Calculated properties

PBEsol run on tetragonal yttrium dicarbide, +2.25% shear strain between [001] and [100] finished: density of electronic states g(E) within roughly 0.2 eV on either side of the Fermi level = 0.255 states/eV per atom, average Fermi velocity = 9.365 10⁵ m/s, direction-averaged ω_p = 7.065 eV, directionally averaged resistivity–mean free path product = 10.09 10⁻¹⁶ Ω m², strain energy = 0.048 meV per atom, τ = 0.083 GPa
PBE run on NaAlGe [P4/nmm] finished: density of electronic states g(E) within roughly 0.2 eV on either side of the Fermi level = 0.142 states/eV per atom
PBEsol run on tetragonal TiAgNiAl [P4mm, No. 99], on the lattice of TiRuNiAl finished: density of electronic states g(E) within roughly 0.2 eV on either side of the Fermi level = 0.649 states/eV per atom, average Fermi velocity = 3.199 10⁵ m/s, direction-averaged ω_p = 4.386 eV, ħω_p,ab = 4.271 eV, intraband plasma energy for polarisation parallel to the c axis = 4.606 eV, directionally averaged resistivity–mean free path product = 11.42 10⁻¹⁶ Ω m²
WC run on NaTl-type LiZn [Fd3̄m, No. 227] finished: density of electronic states g(E) within roughly 0.2 eV on either side of the Fermi level = 0.305 states/eV per atom, average Fermi velocity = 10.13 10⁵ m/s
PBEsol run on body-centered cubic rubidium, +2.4% biaxial strain in the (111) plane, other dimensions held finished: density of electronic states g(E) within roughly 0.2 eV on either side of the Fermi level = 0.898 states/eV per atom, average Fermi velocity = 7.362 10⁵ m/s, direction-averaged ω_p = 3.739 eV, ħω_p,ab = 3.741 eV, intraband plasma energy for polarisation parallel to the c axis = 3.736 eV, directionally averaged resistivity–mean free path product = 25.69 10⁻¹⁶ Ω m²; vs expt.: unstrained Rb (Im-3m): plasma energy 3.65 eV (from optical plasma edge, core polarisation neglected)
r²SCAN run on cubic Ag (elemental silver) [Fm3̄m, No. 225], -1.5% biaxial strain in the (001) plane finished: density of electronic states g(E) within roughly 0.2 eV on either side of the Fermi level = 0.255 states/eV per atom, average Fermi velocity = 14.78 10⁵ m/s, direction-averaged ω_p = 9.397 eV, ħω_p,ab = 9.394 eV, intraband plasma energy for polarisation parallel to the c axis = 9.403 eV, directionally averaged resistivity–mean free path product = 8.424 10⁻¹⁶ Ω m²; vs expt.: unstrained Ag (Fm-3m): plasma energy 9 eV (approximate, Drude plasma energy), plasma energy 9.01 eV (Drude fit by eye to infrared optical constants), plasma energy 9.2 eV (Drude fit with constant interband permittivity)
PBE run on tetragonal ordered W₀.₂₅Mo₀.₇₅ [P4/mmm, No. 123] (remark: doubtful) finished: density of electronic states g(E) within roughly 0.2 eV on either side of the Fermi level = 0.526 states/eV per atom
LDA run on β-cobalt aluminide finished: density of electronic states g(E) within roughly 0.2 eV on either side of the Fermi level = 0.432 states/eV per atom, average Fermi velocity = 3.239 10⁵ m/s, direction-averaged ω_p = 4.082 eV, directionally averaged resistivity–mean free path product = 16.66 10⁻¹⁶ Ω m²